{"compound": "Dy2ScAlO6", "space_group": "P21/c, no. 14", "method": "r2SCAN meta-GGA", "remark": "4f moments left out", "net magnetic moment μ [μB per atom]": 0.00}
{"compound": "NaB3N", "space_group": "P-3m1", "method": "HSE06 hybrid DFT", "computed direct band gap [eV]": 2.44}
{"compound": "CsInSbTe", "space_group": "P-1", "method": "r2SCAN+rVV10", "net magnetic moment μ [μB per atom]": 0.00}
{"compound": "Sc2VO5", "space_group": "P21/m", "method": "r2SCAN+U", "bulk modulus B0 [GPa]": 153}
{"compound": "As4S5", "space_group": "P21/m, no. 11", "system": "(100) surface plane", "method": "r2SCAN+rVV10", "surface energy per unit area [J m-2]": 0.16}
{"compound": "Be4WN4", "space_group": "P3m1, no. 156", "method": "r2SCAN meta-GGA", "E_form [eV atom⁻¹]": -1.05}
{"compound": "Ca3Nb2S7", "space_group": "Cmc21, no. 36", "method": "r2SCAN+rVV10", "bulk modulus B0 [GPa]": 72}
{"compound": "CsLa2Ir2Si7", "space_group": "Cmcm, no. 63", "method": "r2SCAN meta-GGA", "net magnetic moment μ [μB per atom]": 0.00}
{"compound": "FeCo2Si3", "space_group": "Pnma", "method": "r2SCAN meta-GGA", "maximum local magnetic moment [μB]": 1.73, "saturation magnetisation μ_0M_s [T]": 0.00, "absolute value of the spin polarization at EF [%]": 0.00, "energetic preference for ferromagnetism over the lowest-lying alternative ordering [meV per magnetic atom]": -19}
{"compound": "Hf6C2N5", "space_group": "C2/m", "method": "r2SCAN, at 300 K with vibrations", "vibrationally corrected r²SCAN volume at room temperature [Å^3/atom]": 11.85}
{"compound": "Fe3Pd13", "space_group": "Amm2, no. 38", "method": "r2SCAN meta-GGA", "maximum local magnetic moment [μB]": 3.56, "saturation magnetisation μ_0M_s [T]": 0.72, "absolute value of the spin polarization at EF [%]": 61, "energetic preference for ferromagnetism over the lowest-lying alternative ordering [meV per magnetic atom]": 58}
{"compound": "Y2Cu3O6", "space_group": "C2/m, no. 12", "method": "r2SCAN+U", "atomic volume [Å^3/atom]": 11.8}
{"compound": "Bi6MoO9Cl6", "space_group": "Pc, no. 7", "method": "r2SCAN+D4", "atomic volume [Å^3/atom]": 17.9}
{"compound": "Hf3N4", "space_group": "R-3m, no. 166", "experiment": "Hf3N4 (cubic (c-Hf3N4), I-43d): density 13.06 g/cm³", "method": "r2SCAN+rVV10", "mass density [g/cm3]": 11.79, "formation energy ΔEcp relative to the most competing phases [meV/atom]": 76, "atomization energy per atom [eV atom⁻¹]": 7.48}
{"compound": "Th3Pt3Sb4", "space_group": "I-43d, no. 220", "method": "r2SCAN meta-GGA", "bulk modulus B0 [GPa]": 121}
{"compound": "K2Mg5SnO8", "space_group": "R-3m, no. 166", "method": "HSE06 hybrid DFT", "computed band gap Eg [eV]": 4.21}
{"compound": "VAs", "space_group": "P63/mmc, no. 194", "method": "r2SCAN+rVV10", "maximum local magnetic moment [μB]": 1.53, "saturation magnetisation μ_0M_s [T]": 0.00, "absolute value of the spin polarization at EF [%]": 0.00, "energetic preference for ferromagnetism over the lowest-lying alternative ordering [meV per magnetic atom]": -94}
{"compound": "Ba2HfSnS6", "space_group": "P21/c, no. 14", "system": "(101) surface plane", "method": "r2SCAN+rVV10", "ionization potential [eV]": 4.99}
{"compound": "PbGd2ZrO7", "space_group": "Imma, no. 74", "method": "r2SCAN meta-GGA", "E_form [eV atom⁻¹]": -3.01}
{"compound": "SrO", "space_group": "P63/mmc, no. 194", "experiment": "SrO (Fm-3m): formation enthalpy -589.1 kJ/mol (298 K)", "method": "r2SCAN meta-GGA", "E_form [eV atom⁻¹]": -2.94}
{"compound": "Ba2Sr2Ni8V7SiO32", "space_group": "P1, no. 1", "method": "r2SCAN+U", "rigidity modulus [GPa]": 53, "elastic modulus [GPa]": 136}
{"compound": "Cr7C5", "space_group": "Cmcm", "method": "r2SCAN meta-GGA", "bulk modulus B0 [GPa]": 189}
{"compound": "NiGe", "space_group": "P213, no. 198", "experiment": "NiGe (Pnma): volume 13.40 Å³/atom (diffraction)", "method": "r2SCAN meta-GGA", "atomic volume [Å^3/atom]": 12.8}
{"compound": "Ag2BeGa2O5", "space_group": "R3m, no. 160", "method": "r2SCAN meta-GGA", "atomic volume [Å^3/atom]": 10.9}
{"compound": "Sr8B7O2N11S4", "space_group": "C2, no. 5", "method": "HSE06 hybrid DFT", "computed direct band gap [eV]": 1.90}
{"compound": "Yb2Si5N8", "space_group": "Pmn21, no. 31", "method": "r2SCAN meta-GGA", "atomic volume [Å^3/atom]": 11.8}
{"compound": "La2GdHfO5N", "space_group": "Cmc21, no. 36", "system": "(110) surface plane", "method": "r2SCAN meta-GGA", "surface energy per unit area [J m-2]": 1.15}
{"compound": "In2Se5", "space_group": "C2/c, no. 15", "method": "HSE06 hybrid DFT", "computed band gap Eg [eV]": 1.90}
{"compound": "Ni2Cu5Sn4Sb4", "space_group": "P-3m1", "system": "(11-20) surface, slab: large", "method": "r2SCAN meta-GGA", "adsorption energy E_ads of S at the r2SCAN level [eV]": -1.17}
{"compound": "Na4W11Si18", "space_group": "I4/mmm, no. 139", "method": "r2SCAN+rVV10", "remark": "the magnetic order is undecided", "maximum local magnetic moment [μB]": 0.29, "saturation magnetisation μ_0M_s [T]": 0.03, "absolute value of the spin polarization at EF [%]": 9, "energetic preference for ferromagnetism over the lowest-lying alternative ordering [meV per magnetic atom]": 0.0}
{"compound": "Sc3Mg2Zr2Nb4Al9", "space_group": "R3m", "method": "r2SCAN meta-GGA", "bulk modulus B0 [GPa]": 111}
{"compound": "In2SnO5", "space_group": "Pnma, no. 62", "system": "(101) surface plane", "method": "r2SCAN meta-GGA", "surface energy per unit area [J m-2]": 1.16}